- D019 trititanium aluminide: PBE computed bandgap 0.00 eV; vs lab value: band gap 0 eV (metallic, no gap)
- anatase hafnia: PBE computed bandgap 4.48 eV; vs lab value: HfO2 (phase not stated): band gap 5.6 eV
- B2AsSb in R3m: revPBE computed bandgap 0.85 eV
- hexagonal PbTaS2 in P63/mmc: PBEsol computed bandgap 0.00 eV; vs lab value: band gap 0 eV (a metal, no gap)
- GeBiSbTe4, 2D sheet: HSE06 computed bandgap 0.59 eV
- hexagonal AlWTiC in P63mc: r²SCAN computed bandgap 0.00 eV
- tetragonal Ni2FeMn in I-4m2: PBEsol (remark: not the ground state) computed bandgap 0.00 eV
- KNaLi2Cl2I2 in R3m, 1 + 1 superlattice: PBE computed bandgap 3.43 eV
- NbMoCr2Al2C2 in P3m1, 2 + 2 superlattice: PBEsol computed bandgap 0.00 eV
- HfSe2 (hafnium diselenide), 2D sheet, bilayer, 0° twist, Se atop Se: revTPSS computed bandgap 0.44 eV
- monoclinic ordered In0.5Ga0.5N in Cm: GW (G0W0@PBE) computed bandgap 0.84 eV; vs lab value: In0.5Ga0.5N (alloy, wurtzite, P63mc): band gap 1.75 eV (film, 295 K, optical absorption)
- triclinic ZnMgSi2S6 in P1, 2/2 superlattice: PBE computed bandgap 2.68 eV
- tetragonal In2EuSi2 in P4mm: PBE computed bandgap 0.00 eV
- chalcopyrite silver aluminium selenide: HSE06 computed bandgap 2.26 eV; vs lab value: band gap 2.55 eV
- In6PNAs4 in Pmm2, 1 + 1 superlattice: PBE+D3 computed bandgap 0.00 eV
- tetragonal PtPdTi2GeSi in P-4m2, 2/2 superlattice: PBE computed bandgap 0.81 eV